Simulation summary

Calculations on Sc₂WN₄ (Imma) with DFT (r2SCAN) yield an enthalpy of formation of -1.4 eV per atom. With DFT (r2SCAN), we obtain for Nb₃C (C2/m) a density ρ of 8.00 g/cm3, an energy above the convex hull of competing phases of 28 meV atom⁻¹, a cohesive energy per atom of 7.14 eV per atom and a density of states at the Fermi energy of 0.62 per eV per atom. With G0W0 from HSE06 with spin-orbit coupling, we obtain for MgIn2Sb2 (R-3m) (start: HSE06) a classification margin from one-shot GW of 0.25 eV, a signed inversion gap at the G0W0 level (negative when bands are inverted) of 0.25 eV and a lasting inversion energy from one-shot GW of 0.25 eV. Calculations on YCu₆O₈ (Fm-3m) with r2SCAN+U, by a search for non-collinear orders yield a net moment μ_net with unconstrained spin directions of 1.02 μB per formula unit. With DFT (r2SCAN), we obtain for TcMn₄Os₃ (P-6m2) a bulk elastic modulus of 210 GPa. Calculations on Mn₂HfF₁₂ (R-3) with r2SCAN+U yield a first-stage gravimetric F₂ release capacity of 7.4 %. With DFT (r2SCAN), we obtain for the (310) surface of Co3Si (I-4) a surface energy σ of 2.1 J/m2. Calculations on LaCo₆Si₆ (C2/m) with DFT (r2SCAN) yield a density ρ of 6.36 g/cm3, an energy above the convex hull of competing phases of 273 meV atom⁻¹, a cohesive energy per atom of 4.91 eV per atom and a density of states at the Fermi energy of 0.43 per eV per atom. With r2SCAN+U, we obtain for MgCrF₅ (C2/c) (remark: the magnetic order is undecided) a magnetic moment per atom of 0.4 μ_B/atom. With DFT (r2SCAN), we obtain for BiRuO4 (C2/c) a bulk elastic modulus of 103 GPa. Calculations on KGd₂Cl₄ (C2/m) with DFT (r2SCAN) yield a magnetic moment per atom of 0.0 μ_B/atom. With DFT (r2SCAN), we obtain for zinc silicate phase II a V/N of 11 Å³ per atom. Experimentally, Zn2SiO4 (R-3) has a volume of 12.42 Å³/atom (diffraction). With the RPA on a reaction (on r2SCAN's orbitals, with some energies from r2SCAN+rVV10), we obtain for Sc₂Zr₃S₅ (P-6m2) (reaction: anode_Li) (remark: from its rivals) a RPA-calculated mean Li half-cell voltage on discharge to 0.05 V of 0.40 V. With DFT (r2SCAN), we obtain for Y2MgRuO6 (P21/c) a density ρ of 5.83 g/cm3 and a cohesive energy per atom of 6.23 eV per atom. Calculations on MnOs₂O₆ (P4₂/mnm) with r2SCAN+U yield a density ρ of 9.00 g/cm3, an energy above the convex hull of competing phases of -9 meV atom⁻¹ and a density of states at the Fermi energy of 0.10 per eV per atom. With DFT (r2SCAN), we obtain for V₂Mn₂C (P4/nmm) a bulk elastic modulus of 122 GPa. Calculations on WCuSi (P-3m1) with DFT (r2SCAN) yield a density ρ of 11.02 g/cm3, an energy above the convex hull of competing phases of 339 meV atom⁻¹, a cohesive energy per atom of 5.33 eV per atom and a density of states at the Fermi energy of 0.32 per eV per atom. With hybrid DFT (HSE06), we obtain for CrMoN₂ (Pmn2₁) a theoretical energy band gap of 0.2 eV. With DFT (r2SCAN), we obtain for CsRb₃Au₄ (R-3m) a magnetic moment per atom of 0.0 μ_B/atom. With r2SCAN+rVV10, we obtain for Te₂Se₂O₃ (P1) a density ρ of 5.47 g/cm3, an energy above the convex hull of competing phases of 43 meV atom⁻¹ and a cohesive energy per atom of 3.39 eV per atom. With DFT (r2SCAN), we obtain for RbCeHgO3 (Cmmm) a V/N of 23 Å³ per atom. Calculations on Pd₃AgGe (I4/mmm) with DFT (r2SCAN) yield a magnetic moment per atom of 0.0 μ_B/atom. Calculations on a CuFe₂GeC₂O₄F₁₂(110) slab (C2/c) with r2SCAN+U+rVV10 (remark: may be polar) yield a surface energy σ of 0.5 J/m2. Calculations on LiFeV2O7 (Cc) with r2SCAN+U yield a magnetic moment per atom of 0.0 μ_B/atom.